Simulation summary

In2(BF4)F (Pnnm) by DFT (r2SCAN) -> volume per atom 16.9 A^3/atom
La3ScSb3Te2 (P63/mcm) by r2SCAN+rVV10 -> volume per atom 29.1 A^3/atom
Na3TcO2N2 (C2) by r2SCAN+rVV10 -> volume per atom 15.7 A^3/atom
PtGeP (P21/c) by DFT (r2SCAN) -> volume per atom 17.0 A^3/atom
TiNiB (Cmcm) by DFT (r2SCAN) -> volume per atom 10.4 A^3/atom
La2UO6 (P-3m1) by DFT (r2SCAN) -> volume per atom 14.4 A^3/atom
LiSi2N3 (Cmc21) by rev-vdW-DF2 -> volume per atom 9.8 A^3/atom
wurtzite GaP (P63mc) by DFT (r2SCAN) -> volume per atom 20.3 A^3/atom; vs experiment: GaP (F-43m): volume = 20.24 Å³/atom (diffraction)
Ni3MnO4 (C2/m) by r2SCAN+U -> volume per atom 9.6 A^3/atom
FeOCl-type ZrNCl by vdW-DF-cx -> volume per atom 20.1 A^3/atom; vs experiment: ZrNCl (R-3m): volume = 17.29 Å³/atom (diffraction)
V5BeB3P3 (P3m1) by r2SCAN+rVV10 -> volume per atom 10.6 A^3/atom
Zn2(CN2)Cl2 (C2/m) by r2SCAN+D4 -> volume per atom 17.5 A^3/atom